Simulation summary

* MoV3CrO12 in C2: r²SCAN+U formation energy from the elements -2.19 eV per atom
* Zr2Si2Te3S4 in P-1: HSE06 hybrid DFT calculated minimum direct band gap 0.56 eV, calculated band gap in the presence of spin-orbit coupling 0.43 eV
* Sc2GdRb3O6 in P6_3/mcm: an estimate of Ce³⁺'s light (r²SCAN+U ΔSCF and a learned potential's force constants) estimated ΔE_Stokes(Ce³⁺) 0.29 eV, estimated FWHM of each of the two Ce³⁺ emission bands at 300 K 239 meV
* ZnMo2 in P2_1/m: r2SCAN meta-GGA rigidity modulus 88 GPa, elastic modulus (E) 229 GPa
* Ba7B30 in P4/mmm: r²SCAN+rVV10 formation energy from the elements -0.45 eV per atom
* Pb3LiSiSe4Br3 in P-3, (11-20) surface: r2SCAN meta-GGA surface energy 0.19 J/m2
* In15ZnO24 in R-3: r2SCAN meta-GGA formation energy from the elements -1.78 eV per atom
* Nb4Ti3Mg2N9 in Fm-3m, (100) surface: r2SCAN meta-GGA surface energy 1.31 J/m2
* orthorhombic SiSe2 in Ibam: r²SCAN+rVV10 formation energy from the elements -0.49 eV per atom [measured: formation enthalpy = -180 kJ/mol (298 K, thermochemical tables)]
* CdAs2O6 in P6_3/mcm: r²SCAN+rVV10 calculated minimum direct band gap 3.25 eV
* kawazulite (Bi2Te2Se): rev-vdW-DF2 volume 32.9 Å3/atom
* MnLi15O8 in Pm: r2SCAN meta-GGA density 2.35 g cm⁻³, E_hull (compound itself excluded from the hull) 209 meV per atom, cohesive energy 3.80 eV per atom
* InAuO2 in R-3m, (01-15) surface: r²SCAN+rVV10 surface energy 1.22 J/m2
* Ga2Tl2SeS3 in C2/c: r2SCAN meta-GGA rigidity modulus 11 GPa, elastic modulus (E) 30 GPa
* monoclinic Nd2O3, (20-1) surface: r²SCAN+U (remark: 4f levels left out) ionisation energy 5.88 eV
* V6In4ZnPbO24 in C2/m: r²SCAN+U volume 13.4 Å3/atom